| compound | symmetry | expt. | functional | volume [Å³ per atom] |
|---|---|---|---|---|
| ordered Hf₀.₅Zr₀.₅GeO₄ | Pm | - | r2SCAN+D3(BJ) | 11 |
| Fe₂CoNi | Cmcm | - | DFT-PBEsol | 11 |
| brookite TiO2 | Pbca | volume 10.72 Å³/atom (diffraction) | rigid-ion Morse (force field) | 11 |
| Cu₂Zn | Cmcm | - | PET-MAD-S 1.6 (machine-learned potential) | 12 |
| SnCSi₂₂ | P1 | - | GFN1-xTB (tight binding) | 21 |
| alumotantite (aluminum tantalate) | - | volume 10.06 Å³/atom (diffraction) | DFT-PBE | 10 |
| V₂WTi | Fm-3m | - | SevenNet-0 (machine-learned potential) | 15 |
| bcc sodium | - | volume 37.98 Å³/atom (78 K, diffraction) | revPBE+D3 | 39 |
| In₃Al₃SbP₂As₃ | P31m | - | DFT-r2SCAN | 26 |
| Pb8Se3STe4 | R-3m | - | MACE-MPA-0 (machine-learned potential) | 32 |
| NaCl-type cadmium selenide | - | CdSe (P63mc): volume 28.05 Å³/atom (diffraction) | DFT-PBE | 24 |
| perovskite barium zirconium sulfide | Pnma | - | PET-OMat-S (machine-learned potential) | 25 |